Calculated properties

TaNbC2 (space group R-3m), (10-10) surface, 4.6 Å film by PET-OMAD-S (machine-learned potential) -> surface energy 3.73 J/m2
BaMnAu2 (space group P4/mmm, No. 123), (110) surface plane, 7.3 Å slab by DFT-PBEsol -> surface energy 0.48 J/m2
Hf2TiN3 (space group Immm, No. 71), (001) surface plane, 9.4 Å slab by rev-vdW-DF2 (remark: doubtful: it includes the strain energy of another functional's geometry) -> surface energy 3.21 J/m2
IrPtSi2 (space group Pmn2_1, No. 31), (100) surface plane, 7.1 Å slab by DFT-PBEsol -> surface energy 2.19 J/m2
CrB-type nickel monoboride, (001) surface plane, 10.4 Å slab by MACE-MPA-0 (machine-learned potential) -> surface energy 2.83 J/m2
NiAl2 (space group Immm, No. 71), (001) surface plane, 16.0 Å slab by DFT-PBE -> surface energy 1.60 J/m2
rutile-type silicon(IV) oxide, (110) surface plane, 8.9 Å slab by non-SCC DFTB (tight binding) -> surface energy 0.68 J/m2 [experimental value: SiO2 (phase not stated): mean surface energy = 0.2577 J/m² (powder, filler surface in air, sum of dispersion and polar components, gravimetric wetting measurement)]
molybdenum (Mo) (space group Im-3m, No. 229), (111) surface plane, 4.5 Å slab by DFT-PBE (remark: doubtful: it includes the strain energy of another functional's geometry) -> surface energy 3.00 J/m2 [experimental value: Mo (Im-3m): mean surface energy = 3 J/m²]